DFT results

compound; symmetry; case; measured; functional; remark; result
rubidium magnesium hydride RbMgH3; P63/mmc; -; -; HSE06; -; calculated E_g (direct) 4.47 eV
gallium tin selenide GaSnSe; P-3m1; -; -; rev-vdW-DF2; -; total magnetic moment per atom 0.00 μB/atom
AgCd2GaPo4; Pmn21; -; -; r2SCAN; -; "shear modulus 12 GPa; Young's modulus (Y) 31 GPa"
scandium sulfide Sc2S3; R-3c; -; -; TASK; -; calculated E_g^dir − E_g (TASK) 0.19 eV
intermetallic Re3CoOs; Cmcm; -; -; r2SCAN; with spin-orbit coupling; decomposition energy ΔE_d (compound minus competing phases) 54 meV per atom
Cu2CdSiO4; I-42m; (110) surface; -; r2SCAN; -; surface energy per unit area 0.64 J m⁻²
Ca2Zr7O16; P-1; -; -; r2SCAN; without LO-TO splitting; top zone-centre optical mode 817 cm-1
PbPtSe; Pca21; -; -; HSE06; -; calculated band gap 0.00 eV
β-SrBr2; Fm-3m; -; SrBr2 (P4/n): volume = 32.22 Å³/atom (diffraction); r2SCAN; -; volume 33.8 Å³ per atom
Y3BiTe2; Immm; spin-orbit: if heavy; -; the Boltzmann equation for a metal (r2SCAN, scaled by Ziman's formula, with PBEsol's spin-orbit correction); -; r2SCAN Ziman electron-phonon resistivity at 77 K, SOC-corrected where applicable 7.41 uOhm cm
KBa2CaHf3TaO12; P1; -; -; r2SCAN; -; "shear modulus 96 GPa; Young's modulus (Y) 238 GPa"
Ga2CdSiP4; I-4; -; -; r2SCAN; -; "shear modulus 49 GPa; Young's modulus (Y) 123 GPa"